First-principles data

Crystal	Space group	Case	Theory	V/N [A^3/atom]	lab value
C2 Ge5 Pb1	P3m1, no. 156	-	rev-vdW-DF2	18.9	-
Hf1 Mg1 O7 Si2	C2, no. 5	-	r2SCAN+D3(BJ)-ATM	11.4	-
Ge1 Hf1 O8 Si2	Pm, no. 6	-	r2SCAN+D3(BJ)-ATM	9.3	-
Ga1 In3 N4	P3m1, no. 156	-	MACE-MPA-0+D3(BJ) (machine-learned potential)	14.7	-
Ni2In-type Mn2Sn	-	-	PET-OMat-S (machine-learned potential)	16.0	volume = 15.23 Å³/atom (diffraction)
Al1 B2 N3	C2/m, no. 12	-	r2SCAN+rVV10	10.3	-
Cd1 S4 Zn3	P3m1, no. 156	uniaxial strain ∥ [1-100]: -1.2%	Stillinger-Weber (force field)	20.9	-
Ge1 Ta1	F-43m, no. 216	-	PET-OMat-S (machine-learned potential)	24.9	-
Mo1 Se1 Te1	P-6m2, no. 187	(0001) plane strained biaxially by +1.2%	rev-vdW-DF2	23.2	-
Ir1 Ru1	P-6m2, no. 187	(10-10) plane strained biaxially by +0.5%	PBEsol	13.8	-
Hf1 N6 Nb2 Ta3	P3m1, no. 156	-	PBEsol	10.6	-
Ca3 Si8 Sr1	C222, no. 21	-	PET-OMat-S (machine-learned potential)	21.5	-
In2 S1 Se1	P-3m1, no. 164	-	PET-OMAD-S+D3(BJ) (machine-learned potential)	26.1	-
Ba1 O6 Pb1 Ti2	Pmm2, no. 25	-	PBEsol	12.6	-
In1 O3 Sc1	R3c, no. 161	(0001) plane strained biaxially by +1.2%	PBEsol	12.3	-
C4 Nb1 Ti1 W2	Pmm2, no. 25	at p = 5 GPa	PBEsol	10.4	-